| crystal | symmetry | system | method | remark | result | expt. |
|---|---|---|---|---|---|---|
| tetragonal AuBi3 | P4/mmm, no. 123 | at 1 gigapascals | r2SCAN+D3(BJ) | - | electronic density of states near the Fermi level (within about 0.2 eV) 0.434 states/eV per atom; average Fermi velocity 11.55 10⁵ m/s | - |
| rhombohedral GaAl4As4Bi | R3m, no. 160 | - | PBEsol | - | lowest zone-center optical phonon frequency (negative if imaginary) 29.80 cm⁻¹ | - |
| E-phase TiNiSi | - | - | PBE | - | magnetic moment 0.00 Bohr magnetons per atom | - |
| trigonal Cd3Se2Te | P3m1, no. 156 | uniaxial strain ∥ [0001]: +2.25%, transverse dimensions constant | PBEsol | - | mean NN distance 2.685 Å; shortest bond length from Se to its first coordination sphere 2.653 Å; longest Se–X distance (X = first-shell neighbor) 2.684 Å | - |
| orthorhombic TiNb3Ru4 | Cmmm, no. 65 | +1% strain applied along the [100] axis | SevenNet-l3i5 (machine-learned potential) | - | volume per atom 15.7 Å^3/atom | - |
| tetragonal Pb2ZrNbO6 | I4mm, no. 107 | - | PBE | - | volume per atom 14.3 Å^3/atom | - |
| orthorhombic CuCo2Ge2 | Pmma, no. 51 | +1.6% biaxial (100) strain at constant perpendicular cell length | PBE | - | magnetic moment 0.12 Bohr magnetons per atom | - |
| tetragonal Sr2CuO4 | I4/mmm, no. 139 | +1.5% strain applied along the [001] axis | LDA | doubtful | electronic density of states near the Fermi level (within about 0.2 eV) 0.443 states/eV per atom | - |
| orthorhombic ZrNbSi2 | Pmm2, no. 25 | keeping the TiNbSi2 lattice | PBE | - | electronic density of states near the Fermi level (within about 0.2 eV) 0.527 states/eV per atom; average Fermi velocity 5.385 10⁵ m/s | - |
| rhombohedral CoNi4Si10 | R-3m, no. 166 | - | LDA | - | heat of formation -0.51 eV atom⁻¹ | - |
| monoclinic SnSi4Ge5 | Cm, no. 8 | - | PET-OMAD-S (machine-learned potential) | - | modulus of rigidity (Hill average) 38.27 GPa; aggregate Young's modulus Y (VRH) 97.11 GPa; Poisson's ratio (Hill) 0.269; Vickers hardness (empirical model) 5.780 GPa; aggregate compressional wave velocity VP 5.248 km/s; shear sound speed (polycrystalline) 2.952 km/s | - |
| hexagonal Zr6NiTe2 | P-62m, no. 189 | (0001) biaxial strain, ε = +3.6% | RPBE | - | volume per atom 22.7 Å^3/atom | - |
| trigonal tellurium | P3_121, no. 152 | - | PBE | - | modulus of rigidity (Hill average) 14.65 GPa; aggregate Young's modulus Y (VRH) 35.57 GPa; c11 28.78 GPa; c12 6.93 GPa; c13 19.62 GPa | shear modulus = 16 GPa (trigonal), Young's modulus = 41 GPa, C11 = 32.57 GPa (single crystal), C12 = 8.45 GPa (single crystal), C13 = 25 GPa (trigonal, adiabatic) |
| monoclinic TaNbSe3 | P2_1/m, no. 11 | uniaxial strain ∥ [010]: +3%, transverse dimensions constant | PBE | - | mean NN distance 2.592 Å; shortest bond length from Ta to its first coordination sphere 2.534 Å; longest Ta–X distance (X = first-shell neighbor) 2.752 Å | - |
| orthorhombic GaBO2S | Ima2, no. 46 | [010]–[001] shear strain: +1.2% | r²SCAN | doubtful | mh* (harmonic average over directions) 3.090 mₑ | - |
| rhombohedral Co3NiSi8 | R-3m, no. 166 | uniaxial strain ∥ [11-20]: +1%, transverse dimensions constant | GFN1-xTB (tight binding) | - | E(ε) − E(0) 0.947 meV atom⁻¹; axial stress under uniaxial loading (tensile positive) 2.045 GPa | - |
| CuGeO2 | - | ultrathin sheet | LDA | - | heat of formation -0.80 eV atom⁻¹ | - |
| Ag2CdTl | Pmm2 | - | PBEsol | - | calculated electronic band gap 0.00 eV | - |
| rhombohedral Al3GaO6 | R-3, no. 148 | (0001) biaxial strain, ε = +2% | PBEsol | - | length of lattice vector a 4.927 Å; c-axis length 26.00 Å; ρ_calc 4.497 g cm⁻³; mean NN distance 1.892 Å; shortest bond length from Al to its first coordination sphere 1.875 Å; longest Al–X distance (X = first-shell neighbor) 2.009 Å | - |
| cubic FeCoAl2 | Fm-3m, no. 225 | - | r²SCAN | doubtful | electronic density of states near the Fermi level (within about 0.2 eV) 0.574 states/eV per atom | - |
| monoclinic Sc2GaAlO6 | Cm, no. 8 | - | HSEsol | - | calculated smallest direct gap 5.558 eV | - |
| half-Heusler ScNiBi | - | - | PBE | - | volume per atom 20.5 Å^3/atom | - |
| In2SeS | R3m | - | PET-MAD-S 1.6+D3(BJ) (machine-learned potential) | - | lowest zone-center optical phonon frequency (negative if imaginary) 40.24 cm⁻¹ | - |
| wadsleyite (magnesium orthosilicate) | - | -1% strain applied along the [001] axis | PBEsol | - | volume per atom 9.6 Å^3/atom | unstrained Mg2SiO4 (Imma): volume = 9.63 Å³/atom (diffraction) |